DFT results

In experiments on RbCaF3 (Pm-3m), the band gap is 10.9 eV. We ran G0W0 with the Bethe-Salpeter equation (from r2SCAN) on cubic perovskite rubidium calcium fluoride (remark: estimated for the indirect exciton, with the direct one at 9.84 eV) and found that its calculated optical gap by G0W0 and the Bethe-Salpeter equation is 9.70 eV.

We ran G0W0 with the Bethe-Salpeter equation (from r2SCAN) on Y2MoO6 (P212121, No. 19) and found that its calculated optical gap by G0W0 and the Bethe-Salpeter equation is 3.32 eV, its energy of the lowest direct exciton by G0W0 and the Bethe-Salpeter equation is 3.34 eV and its calculated binding energy of the exciton that the optical gap counts is 1.04 eV.

Experimentally, Nb2O5 (phase not stated) has a band gap of 3.4 eV (approximate). When R-niobium pentoxide (C2/m, No. 12) is calculated with G0W0 with the Bethe-Salpeter equation (from r2SCAN) (remark: estimated for the indirect exciton, with the direct one at 3.85 eV), the calculated optical gap by G0W0 and the Bethe-Salpeter equation is 3.24 eV.

When C15H8O2NF3 (Cc, No. 9) is calculated with G0W0 with the Bethe-Salpeter equation (from r2SCAN), the calculated optical gap by G0W0 and the Bethe-Salpeter equation is 3.45 eV, the energy of the lowest direct exciton by G0W0 and the Bethe-Salpeter equation is 3.45 eV, the calculated binding energy of the exciton that the optical gap counts is 2.09 eV and the binding energy of the lowest singlet exciton on G0W0's levels is 2.09 eV.

When Sr2AlO3F (P4/nmm, No. 129) is calculated with G0W0 with the Bethe-Salpeter equation (from r2SCAN) (remark: estimated for the indirect exciton, with the direct one at 6.54 eV), the calculated optical gap by G0W0 and the Bethe-Salpeter equation is 5.63 eV.

We ran G0W0 with the Bethe-Salpeter equation (from r2SCAN) on Li2CaGeO4 (I-42m) and found that its calculated optical gap by G0W0 and the Bethe-Salpeter equation is 6.79 eV, its energy of the lowest direct exciton by G0W0 and the Bethe-Salpeter equation is 6.79 eV and its calculated binding energy of the exciton that the optical gap counts is 0.59 eV.

When C20H19O4NS (P1) is calculated with G0W0 with the Bethe-Salpeter equation (from r2SCAN), the calculated optical gap by G0W0 and the Bethe-Salpeter equation is 3.12 eV, the energy of the lowest direct exciton by G0W0 and the Bethe-Salpeter equation is 3.13 eV, the calculated binding energy of the exciton that the optical gap counts is 1.92 eV and the binding energy of the lowest singlet exciton on G0W0's levels is 1.92 eV.

We ran G0W0 with the Bethe-Salpeter equation (from r2SCAN) on MgIn2O4 (magnesium indium oxide) (Imma, No. 74) and found that its calculated optical gap by G0W0 and the Bethe-Salpeter equation is 3.31 eV, its energy of the lowest direct exciton by G0W0 and the Bethe-Salpeter equation is 3.31 eV and its calculated binding energy of the exciton that the optical gap counts is 0.21 eV.

Experimentally, CdS (F-43m) has a band gap of 2.5 eV (β, zincblende). When cubic cadmium sulfide (F-43m, No. 216) is calculated with G0W0 with the Wannier-Mott model (from r2SCAN) (remark: with the binding by the Wannier-Mott model), the calculated optical gap by G0W0 and the Bethe-Salpeter equation is 2.31 eV and the energy of the lowest direct exciton by G0W0 and the Bethe-Salpeter equation is 2.31 eV.

We ran G0W0 with the Wannier-Mott model (from r2SCAN) on Mg2HgZn2Se5 (I-4m2, No. 119) (remark: with the binding by the Wannier-Mott model) and found that its calculated optical gap by G0W0 and the Bethe-Salpeter equation is 2.19 eV and its energy of the lowest direct exciton by G0W0 and the Bethe-Salpeter equation is 2.19 eV.